ErPO4 in I41/amd by BEEF-vdW (remark: 4f levels left out) -> theoretical least direct gap 6.10 eV
CuNb2Se12Tl3 in P21/c by PBE0 -> theoretical least direct gap 2.48 eV
HfO3Sr in Pnma by MS2 -> theoretical least direct gap 4.51 eV [experimental value: HfO3Sr (Pnma): band gap = 6.1 eV (film, spectroscopic ellipsometry)]
CrNaO6Si2 in C2/c by HSE06 -> theoretical least direct gap 4.96 eV
S4TaTl3 in I-43m, after r2SCAN+rVV10 structural relaxation by B3LYP -> theoretical least direct gap 3.72 eV [experimental value: optical gap = 2.6 eV (optical transmittance edge)]
α-MoO3 by LDA -> theoretical least direct gap 2.42 eV [experimental value: MoO3 (orthorhombic alpha-MoO3, Pnma): smallest direct gap = 3.2 eV (nanostructure, diffuse reflectance spectroscopy)]
CaP2Zn2 in P-3m1, single point on the r2SCAN geometry by DD-RSH-CAM with spin-orbit coupling -> theoretical least direct gap 2.13 eV
monoclinic CuO in C2/c by r²SCAN0 -> theoretical least direct gap 4.54 eV
Cl2Hg in Pnma, after r2SCAN+rVV10 structural relaxation by G0W0@r²SCAN -> theoretical least direct gap 5.22 eV [experimental value: band gap = 4.4 eV]
alpha-quartz-type AsGaO4 in P3121 by MS2 -> theoretical least direct gap 3.91 eV
NiO in Fm-3m, at the r2SCAN+U geometry by HISS -> theoretical least direct gap 6.15 eV [experimental value: NiO (R-3m): band gap = 3.5 eV (4 K, optical reflectivity)]
AgCs2S4V in Fddd by revPBE -> theoretical least direct gap 1.56 eV